Computed values

crystal & space group & case & method & remark & result & lab value \\
\hline
rhombohedral Ba$_{4}$SbO$_{6}$ & R$\bar{3}$c, No. 167 & - & MS-PBEl & doubtful: it includes the strain energy of another functional's geometry & energy of formation -2.2 eV per atom & - \\
tetragonal YCo$_{2}$Ge$_{2}$ & I4/mmm, No. 139 & - & r²SCAN & - & volume 16 Å³ per atom & - \\
V & Im-3m & +2% biaxial strain in the (111) plane, other dimensions held & MEAM (force field) & - & energy relative to the unstrained cell 11.39 meV/atom; mean in-plane stress, positive in tension 6.262 GPa & - \\
orthorhombic Pt$_{3}$Rh$_{3}$Al$_{2}$ & Pmmm, No. 47 & - & r²SCAN+rVV10 & - & calculated band gap 0.0 eV & - \\
cubic CaVO$_{3}$ & Pm$\bar{3}$m, No. 221 & - & r²SCAN & - & volume 11 Å³ per atom & - \\
Au8Sn3 & C2/m & - & r²SCAN & - & volume 20 Å³ per atom & - \\
thortveitite-type scandium disilicate & - & at 2.5 GPa & HSE06 & - & longest distance from Si to its first shell of neighbours 1.628 Å; change in volume -1.406 % & - \\
orthorhombic ordered MnGa$_{0.25}$Al$_{0.75}$ & Pmmm, No. 47 & spins ferromagnetic & MVS & - & net moment 1.5 μB per atom & - \\
orthorhombic Sc$_{2}$TaFe$_{2}$ & Cmmm, No. 65 & - & BEEF-vdW & - & calculated band gap 0.0 eV & - \\
4H-silicon carbide & - & +2.4% shear strain between [1-100] and [0001] & LDA & - & hole mass (harmonic mean over directions) 0.662 m_e & unstrained SiC (4H, P63mc): hole mass = 1 m_e (300 K) \\
tetragonal Y$_{2}$PdCu$_{3}$Ga$_{4}$ & P$\bar{4}$m2, No. 115 & - & PET-OMat-S (machine-learned potential) & - & energy of formation -0.5 eV per atom & - \\
monoclinic CuHg$_{2}$InS$_{4}$ & Cm, No. 8 & - & r²SCAN & - & shortest distance from S to its first shell of neighbours 2.294 Å; longest distance from S to its first shell of neighbours 2.624 Å & - \\
orthorhombic KIn$_{3}$I$_{4}$ & Cmmm, No. 65 & - & SevenNet-0 (machine-learned potential) & - & energy of formation -0.8 eV per atom & - \\
tetragonal Ta$_{4}$N$_{5}$ & I4/m, No. 87 & -2% biaxial strain in the (100) plane & r²SCAN & - & density of states within about 0.2 eV of the Fermi level 0.167 states/eV per atom; energy relative to the unstrained cell 21.93 meV/atom; mean in-plane stress, positive in tension -15.86 GPa & - \\
PbCdSnTe3 & Imm2 & - & r²SCAN & - & energy of formation -0.4 eV per atom & - \\
Ge2H12B2N2 & P21/c & - & rVV10 & - & calculated smallest direct gap 3.827 eV & - \\
RuIrCo & Pmm2 & - & TPSS & doubtful & energy of formation 0.1 eV per atom & - \\
orthorhombic SrNiGa$_{2}$ & Cmcm, No. 63 & - & SevenNet-l3i5 (machine-learned potential) & - & shear modulus (Hill average) 18.52 GPa; Young's modulus (Hill average) 49.92 GPa; Poisson's ratio (Hill average) 0.347; longitudinal speed of sound in a polycrystal 3.756 km/s; transverse speed of sound in a polycrystal 1.816 km/s; elastic Debye temperature 219.8 K & - \\
orthorhombic ordered Ga$_{0.8}$Al$_{0.2}$As$_{0.2}$Sb$_{0.8}$ & Imm2, No. 44 & - & PBEsol & - & volume 27 Å³ per atom & - \\
orthorhombic Ca$_{2}$SnSe$_{4}$ & Cmmm, No. 65 & - & HSEsol & - & onset of strong absorption (10 per μm) 2.608 eV; reflectance at 589 nm 21.24 %; refractive index at 589 nm 2.694; extinction coefficient at 589 nm 0.193; refractive index at 193 nm 2.393; extinction coefficient at 193 nm 2.041 & - \\
rhombohedral CS$_{14}$ & R$\bar{3}$m, No. 166 & at 4.5 GPa & PET-OMat-S+D3(BJ) (machine-learned potential) & - & volume 20 Å³ per atom & CS14 (R-3m) at ambient pressure: volume = 25.30 Å³/atom (diffraction) \\
Zr2Ti2W3N7 & R3m & on the lattice of Zr2Ti2Cr3N7 & PBEsol & - & mean distance to the nearest neighbour 2.106 Å; mean distance from the W site to its 6 nearest neighbours 2.118 Å & - \\
cubic ZrCuF$_{6}$ & - & - & r²SCAN & - & energy of formation -3.2 eV per atom & - \\
orthorhombic-I zirconia & - & - & TPSSh & - & calculated smallest direct gap 4.941 eV & ZrO2 (monoclinic, P21/c): smallest direct gap = 5.3 eV (electron energy loss spectroscopy) \\
ScGeBiTe$_{4}$ & - & sheet, +1% biaxial strain in its plane & HSE06 & doubtful & electron affinity 5.0 eV & - \\
monoclinic ordered Cd$_{0.5}$Hg$_{0.25}$Zn$_{0.25}$Te & Pm, No. 6 & - & PBEsol & - & mean electron mass 0.03 electron masses & - \\
trigonal RbAgRuCl$_{6}$ & P312, No. 149 & - & HSE06 & - & net moment 0.2 μB per atom & - \\
MoIr & Pmma & - & PBEsol & - & reflectance at 589 nm 60.83 %; refractive index at 193 nm 1.017 & - \\
orthorhombic Ag$_{3}$AlS$_{4}$ & Amm2, No. 38 & - & PBEsol+D3 & - & density of states within about 0.4 eV of the Fermi level 0.551 states/eV per atom & - \\
tetragonal HfGeN$_{2}$O & I4mm, No. 107 & - & LDA & doubtful: it includes the strain energy of another functional's geometry & energy of formation -1.5 eV per atom & - \\
NpGa3 & P4/mmm & +0.75% uniaxial strain along [110] & PET-OMat-S (machine-learned potential) & not the ground state & volume 20 Å³ per atom & - \\
monoclinic Cs$_{2}$InSb & P2$_{1}$/m, No. 11 & +1% uniaxial strain along [010], other dimensions held & AM05 & - & calculated smallest direct gap 0.363 eV & - \\